compound; space group; method; atomic volume [A^3/atom]; measured
AlBO3; R-3c, rhombohedral; r2SCAN; 7; volume 7.91 Å³/atom (diffraction)
Na2CO3; Cc, monoclinic; PBE0; 12; Na2CO3 (C2/m): volume 11.56 Å³/atom (295 K, diffraction)
RbSbB6O12; P213; r²SCAN+rVV10; 12; -
KGeIF2; P2_1/m, monoclinic; r2SCAN; 28; -
ZnAl2S4; R3m; r²SCAN+rVV10; 19; ZnAl2S4 (Fd-3m): volume 17.88 Å³/atom (diffraction)
MgPd6BBi; F-43m, cubic; r2SCAN; 15; -
Na5PbSb; R3m, rhombohedral; r2SCAN; 27; -
TlSbS2; R3, rhombohedral; r²SCAN+rVV10; 26; TlSbS2 (P-1): volume 26.66 Å³/atom (diffraction)
ZnGeN2; C222, orthorhombic; HSE06; 11; ZnGeN2 (Pna21): volume 11.40 Å³/atom (diffraction)
CuInTe2; I-42d; rev-vdW-DF2; 31; volume 29.33 Å³/atom (diffraction)
Bi2HgSe2Cl4; Pnnm, orthorhombic; r2SCAN; 28; -
CdGaI3; R-3; r²SCAN+rVV10; 37; -
LiSi2N3; Cmc21; rev-vdW-DF2; 10; -
Ba2Ga2Se; R-3m, rhombohedral; r²SCAN+rVV10; 31; -
YTh2S; R3m, rhombohedral; r2SCAN; 28; -
Na3BN2; I4/mmm, tetragonal; r2SCAN; 14; Na3BN2 (P21/c): volume 13.87 Å³/atom (diffraction)
InGa3SeS3; R3m; r²SCAN+rVV10; 24; -
orthorhombic BeSiN2; Pna2_1, orthorhombic; optB86b-vdW; 8; volume 8.36 Å³/atom (diffraction)
Mg2Pd5Zn3; Cmmm, orthorhombic; r2SCAN; 14; -
Ho2TaNbC4; Imma, orthorhombic; r2SCAN; 13; -
YScS3; Pnma; r2SCAN; 21; -
Ba7B16O31; P1, triclinic; r2SCAN; 14; -
BaTeO3; Pnma, orthorhombic; r2SCAN; 19; BaTeO3 (P21/m): volume 18.76 Å³/atom (diffraction)
HfZrCl6; P-31m, trigonal; r²SCAN+rVV10; 26; -
K2PdO2; Immm, orthorhombic; r²SCAN+rVV10; 16; -
Zn4P2Se; R-3m, rhombohedral; r²SCANh; 20; -
Ba2Si3O8; P21/c; r2SCAN; 16; volume 15.64 Å³/atom (diffraction)
L12 TaCo3; -; r2SCAN; 12; volume 12.36 Å³/atom (diffraction)
RbBH4; Pnma, orthorhombic; r2SCAN; 14; -
LaRh6Si4; P-6m2; r2SCAN; 15; -
CaMg2Au4; I4/mmm; r2SCAN; 20; -
KPdSn; P4/nmm, tetragonal; r2SCAN; 30; -